| crystal | space group | method | remark | formation energy from the elements [eV per atom] | experimental value |
|---|---|---|---|---|---|
| bixbyite O3Sc2 | - | HSE06 | - | -3.76 | formation enthalpy -1918.8 kJ/mol (298 K) |
| Ga4InP5 | #119 | PET-OMat-S (machine-learned potential) | - | -0.37 | - |
| Ru3Ni3GeSi2 | P-62m | OFR2 | - | -0.41 | - |
| Al3Hf2W | #166 | r²SCAN+SOC | - | -0.40 | - |
| Ba2TiO4 | P21/c | HSE06 | - | -3.13 | formation enthalpy -2243 kJ/mol |
| BaPdRhSb2 | #129 | optB86b-vdW | doubtful: it includes the strain energy of another functional's geometry | -0.77 | - |
| TaNb3Ru12 | Im-3m | LDA | doubtful: it includes the strain energy of another functional's geometry | -0.12 | - |
| Bi2O5Sn | #36 | AM05 | doubtful: it includes the strain energy of another functional's geometry | -1.20 | - |
| RuPt | P4/mmm | PET-OMat-S (machine-learned potential) | - | 0.08 | - |
| B4S4Se3Te | #1 | r²SCAN | doubtful: it includes the strain energy of another functional's geometry | -0.24 | - |
| BaBiCdPSr | #36 | rMS-RPBEl | doubtful: it includes the strain energy of another functional's geometry | -0.86 | - |
| Pt7Sb2Sn | #139 | HSE06 | doubtful: it includes the strain energy of another functional's geometry | -0.49 | - |